Calculated properties

[TASK] NaCl-type strontium sulfide, at 1.5 GPa: computed band gap = 3.97 eV; vs lab value: SrS (Fm-3m) at ambient pressure: band gap 4.1 eV